NbC [F-43m] | PBEsol | cell length a 4.798 Å
MgCd2ZnTe4 [Amm2], Sb substituting for Te (next to 2 Cd, 1 Mg and 1 Zn), 1 in 16 | MACE-MPA-0 (machine-learned potential) | substitution energy 1.22 eV
Fe3Re [P6_3/mmc], (0001) slab, 8.1 Å film | PBE | calculated band gap 0.00 eV
Nb [Im-3m] | PET-MAD-S 1.6 (machine-learned potential) | cell volume per atom 18.2 Å³/atom [experiment: volume = 17.98 Å³/atom (diffraction)]
ordered InSe0.5S0.5 [C2/m] | PBE+D3(BJ) | lowest zone-centre optic mode frequency (negative when imaginary) 41.25 cm⁻¹
ZnCu3 [R-3m] | LDA | cell length a 2.541 Å | c 24.56 Å | calculated density 9.283 g/cc | mean nearest-neighbor separation 2.500 Å | minimum interatomic distance 2.486 Å
orthorhombic CoTe2 [Pnnm], Ni substituting for Co, 12.5% Ni | LDA (remark: doubtful) | total spin magnetic moment of the cell 0.000 μ_B
In2Sc2YN5 [Imm2], (010) slab, 4.6 Å film | r2SCAN | ionization potential 4.02 eV
CuCo3 [Pm-3m] | PBE | ΔH_f 0.13 eV/atom
face-centered cubic Yb, (001) slab, 10.7 Å film | r2SCAN | WF 2.62 eV [experiment: Yb (Fm-3m): work function = 2.6 eV (approximate value)]
ZrHf2Se6 [C2/m], 2D sheet, 2 layers | LDA | electron affinity 5.46 eV
LaTeCl [Pnma], neutral point defect V_La, 24-atom cell, from the pure elements | revPBE+D3(BJ) (remark: doubtful: it includes the strain energy of another functional's geometry) | E_f 7.36 eV
VAsBr [P3m1], 2D sheet, 1 layer | MS2 (remark: doubtful) | electron affinity 4.54 eV
VWS4 [P-6m2] | PBE+D3(BJ) | ΔH_f -0.98 eV/atom
AlLiO2 [P4_12_12], (001) slab, 6.3 Å film | HSE06@PBE | ionization potential 7.67 eV
ordered Na0.5Li0.5H2OCl [Cmcm] | PBE (remark: doubtful) | m_h* (harmonic average over directions) 2.175 m_0